When the Cu-Ta-W compound CuTa2W5 (space group Pm, monoclinic) is calculated with HSE03, the density of states within about 0.2 eV of the Fermi level is 0.466 states/eV per atom.
We ran r2SCAN meta-GGA on CsKNa2Mg4Bi4 (space group I4mm) and found that its calculated smallest direct gap is 0.668 eV.
We ran PET-MAD-S 1.6 (machine-learned potential) on the hafnium molybdenum nitride Hf4MoN4 (space group I4/m, tetragonal) (remark: without LO-TO splitting) and found that its top optical phonon is 559 cm-1.
When C2HfSe2Ti3 (space group P3m1, trigonal) is calculated with r2SCAN meta-GGA, the lattice constant a is 3.317 Å, the lattice constant c is 11.81 Å, the density is 7.436 g/cm³ and the mean distance to the nearest neighbour is 2.315 Å.
We ran GGA-PBEsol on the chromium telluride CrTe2 (space group Pnnm, orthorhombic) (+1% (001) biaxial strain, out-of-plane dimension fixed) (remark: not the ground state) and found that its calculated band gap is 0.00 eV.
When Al7As6GaP2 (space group Pmm2, orthorhombic) is calculated with GGA-PBEsol (remark: doubtful), the hole mass (harmonic mean over directions) is 0.252 m_e.
We ran rVV10 on C4H8N2Se4 (space group C2/m, monoclinic) and found that its density of states within about 0.4 eV of the Fermi level is 0.144 states/eV per atom.
We ran LAK on CaNbO6RaSc (space group F-43m, cubic) and found that its energy of formation is -3.34 eV/atom.
We ran GGA-PBEsol on the tin zirconium oxide SnZrO3 (space group P4mm, tetragonal) (-1% strain applied along the [110] axis) and found that its mean electron mass is 0.33 m_e.
We ran HSE12s on Ca2Cl2OS (space group C2, monoclinic) and found that its calculated band gap is 3.66 eV.
When the niobium chromium carbide Nb3CrC3 (space group R3m, rhombohedral) is calculated with GGA-PBEsol, the volume is 11.3 Å³/atom.
We ran TASK on Ga2SeTe2 (space group Imm2) and found that its calculated band gap is 2.12 eV. In the lab, Ga2SeTe2 (defect zincblende with ordered vacancy planes, F-43m) shows a band gap of 1.22 eV (optical transmission and reflectance).
We ran GGA-PBEsol on the lithium copper bismuth sulfide Li2CuBiS4 (space group Pc, monoclinic) (remark: doubtful: the gap is so narrow that the bands may be crossed or inverted) and found that its calculated band gap is 0.08 eV.
We ran MN15-L on A15 Nb3Si (space group Pm-3n, cubic) (+1.6% strain applied along the [001] axis) and found that its density of states within about 0.2 eV of the Fermi level is 1.204 states/eV per atom.
We ran GGA-PBEsol on B2GaMn5 (space group I4/mcm, tetragonal) and found that its volume is 9.9 Å³/atom.
We ran GGA-PBEsol on Ni3Au2CuSn2 (space group Pm) and found that its density of states within about 0.2 eV of the Fermi level is 0.558 states/eV per atom.
We ran SevenNet-0+D3(BJ) (machine-learned potential) on As6Cd4NPSn4 (space group P1, triclinic) and found that its volume is 26.0 Å³/atom.
We ran HSE06 hybrid DFT on the zinc mercury selenide Zn2HgSe3 (space group P1, triclinic) and found that its calculated smallest direct gap is 1.224 eV and its hole mass (harmonic mean over directions) is 0.456 m_e.
We ran GGA-PBEsol on La4NbAs2Te (space group P2/m) (on the lattice of La4SbAs2Te) and found that its density of states within about 0.2 eV of the Fermi level is 1.253 states/eV per atom, its shear modulus (Hill average) is 23.41 GPa, its Young's modulus (Hill average) is 60.92 GPa, its Poisson's ratio (Hill average) is 0.301, its longitudinal speed of sound in a polycrystal is 3.626 km/s and its transverse speed of sound in a polycrystal is 1.934 km/s.
We ran GGA-PBEsol on RaSSrTe (space group P21/m, monoclinic) (50% unlike-species pairs, Pm ordering) and found that its energy relative to the R3m order is -2.844 meV/atom.
When AlBN2 (space group P-4m2) (-1.5% biaxial strain in the (110) plane) is calculated with WC, the mean electron mass is 0.41 m_e.
We ran PET-OMat-S (machine-learned potential) on the magnesium cadmium silicide Mg7CdSi4 (space group P-43m, cubic) (shear strain of +1.5% between the [110] and [001] directions) and found that its energy relative to the unstrained cell is 0.623 meV/atom and its shear stress is 0.612 GPa.
When the Co-Ni-Fe compound CoNi4Fe3 (space group Cmm2, orthorhombic) is calculated with r2SCAN meta-GGA, the density of states within about 0.2 eV of the Fermi level is 0.730 states/eV per atom, the spin polarisation near the Fermi level is -64.22 % and the largest spin moment on one atom is 2.907 μB.
When the Pd-Ru compound PdRu (space group P-3m1, trigonal) is calculated with DFT-LDA, the density of states within about 0.2 eV of the Fermi level is 1.300 states/eV per atom.